DFT-LDA predicts that ordered Ta1.5Nb1.5PN2 (space group #1) has an atomic volume of 12 Å^3/atom. GGA-PBEsol gives A15 Ta an atomic volume of 18 Å^3/atom. Experiment gives Ta (P-421m) a volume of 18.41 Å³/atom (diffraction). GGA-PBE gives ordered Si0.5Sn0.25Ge0.25 (space group #6) an atomic volume of 25 Å^3/atom. GGA-PBE predicts that Ba2N (space group #166) has an atomic volume of 35 Å^3/atom. In the lab, it shows a volume of 35.03 Å³/atom (293 K, diffraction). GGA-PBEsol gives rock-salt TiN (space group #225) an atomic volume of 9 Å^3/atom. Measurements on it find a volume of 9.51 Å³/atom (diffraction). rigid-ion Morse (force field) gives t-ZrO2 (remark: doubtful) an atomic volume of 11 Å^3/atom. Experimentally, it has a volume of 11.16 Å³/atom (diffraction). rigid-ion Morse (force field) gives MgSiO3 (space group C2/m) an atomic volume of 10 Å^3/atom. In the lab, MgSiO3 (Pbca) shows a volume of 10.40 Å³/atom (diffraction). EAM (force field) gives Ti2TaWCo8 (space group P3m1) an atomic volume of 13 Å^3/atom. MACE-MPA-0 (machine-learned potential) gives Ti2CoCuSb2 (space group #160) an atomic volume of 18 Å^3/atom. GGA-PBE gives Ga2Al3As5 (space group R3m) an atomic volume of 24 Å^3/atom. PET-OMat-S (machine-learned potential) predicts that HfTaSi2 (space group #166) has an atomic volume of 18 Å^3/atom. GGA-PBE predicts that Lu8Te (space group #189) has an atomic volume of 29 Å^3/atom. Measurements on Lu8Te (P-62m) find a volume of 28.74 Å³/atom (diffraction). GGA-PBE predicts that Ba3Sr2Al9 (space group #160) has an atomic volume of 27 Å^3/atom. MACE-MPA-0 (machine-learned potential) predicts that Nb2CN (space group #123) has an atomic volume of 11 Å^3/atom. GGA-PBEsol gives L10 NiFe an atomic volume of 11 Å^3/atom. As measured, it has a volume of 11.49 Å³/atom (diffraction). GGA-PBE gives ordered Na0.25Li0.75C (space group #25) an atomic volume of 13 Å^3/atom.